Highest zone-center phonon (calculated without LO-TO splitting), by material and method

sulvanite Cu3NbS4 (P-43m): lab: 440 cm⁻¹ (infrared reflectivity) | calculated: PET-OMAD-S (machine-learned potential) 422.3 cm⁻¹; PBEsol 432.9 cm⁻¹; MACE-MPA-0 (machine-learned potential) 408.1 cm⁻¹
zircon-type LuPO4: lab: 1069 cm⁻¹ (single crystal, polarized micro-Raman at room temperature); 1067 cm⁻¹ (295 K, micro-Raman) | calculated: PBE 1020 cm⁻¹; r2SCAN 1068 cm⁻¹; PBEsol 1041 cm⁻¹
zircon-type ErPO4: lab: 1058 cm⁻¹ (295 K, micro-Raman) | calculated: PBEsol 1045 cm⁻¹; HSE06 1080 cm⁻¹; HSE06+D3 1098 cm⁻¹
NaYS2 (R-3m): lab: 279 cm⁻¹ (powder, Raman) | calculated: PBE 268.1 cm⁻¹; LDA 277.8 cm⁻¹; r2SCAN 278 cm⁻¹
Ba(ClO3)2·H2O (C2/c): lab: 3582 cm⁻¹ (90 K, vibrational spectroscopy) | calculated: r2SCAN 3717 cm⁻¹
Rb2PtC2 (P-3m1): lab: 1833 cm⁻¹ (powder, Raman) | calculated: PBE 1777 cm⁻¹; LDA 1812 cm⁻¹; PBEsol 1791 cm⁻¹
CdI2-type HfS2: lab: 336 cm⁻¹ (single crystal, Raman scattering) | calculated: LDA 335.5 cm⁻¹; rVV10 321.5 cm⁻¹; optB88-vdW 328.6 cm⁻¹
Nd2O3 (Ia-3): lab: 539 cm⁻¹ (powder, Raman) | calculated: r2SCANh 555 cm⁻¹; r2SCAN 548 cm⁻¹
wurtzite GaN: lab: 692 cm⁻¹ (300 K, inelastic x-ray scattering) | calculated: PBE 654 cm⁻¹; HSE06 708 cm⁻¹; PBE0 710 cm⁻¹
β-Nb3Br8: lab: 310 cm⁻¹ (300 K, polarized Raman scattering) | calculated: PBEsol 310 cm⁻¹; LDA 318 cm⁻¹; r2SCAN 303 cm⁻¹
V2O5 (Pmmn): lab: 996 cm⁻¹ (layered V2O5 (PDF 41-1426), powder, operando Raman spectroscopy) | calculated: HSE06 1138 cm⁻¹
CsBrF6 (R-3): lab: 562 cm⁻¹ (powder, Raman) | calculated: r2SCAN 558 cm⁻¹; SevenNet-l3i5 (machine-learned potential) 534.9 cm⁻¹; PBEsol 551.5 cm⁻¹
scheelite-type CaMoO4 (I41/a): lab: 880 cm⁻¹ (scheelite, powder, Raman); 877 cm⁻¹ (Raman spectroscopy) | calculated: r2SCAN 895 cm⁻¹; PBEsol 878.8 cm⁻¹; PBE0 928 cm⁻¹
leiteite (ZnAs2O4): lab: 807 cm⁻¹ (monoclinic leiteite, single crystal, polarised Raman microscopy) | calculated: r2SCAN+rVV10 803 cm⁻¹
MgSO4 (Pnma): lab: 1256 cm⁻¹ (powder, Raman spectroscopy) | calculated: r2SCAN 1259 cm⁻¹
monoclinic LaVO4: lab: 874.1 cm⁻¹ (monoclinic monazite, powder, 300 K, Raman spectroscopy) | calculated: PBE0 922 cm⁻¹; PBEsol 885 cm⁻¹; PBE 865 cm⁻¹